Calculated properties

| Crystal | Symmetry | System | Method | Remark | Result | expt. |
|---|---|---|---|---|---|---|
| Li-Pd-Ga compound LiPdGa2 | Fm-3m | Pb substitutional on Ga (PbGa), 1 in every 16 substituted | AM05 | doubtful: it includes the strain energy of another functional's geometry | substitution energy 1.17 eV | - |
| B3 AlSb (110) surface | - | 11.0 Å thick film | PW91 | - | calculated smallest direct gap 1.220 eV | bulk AlSb (F-43m): smallest direct gap 2.3 eV |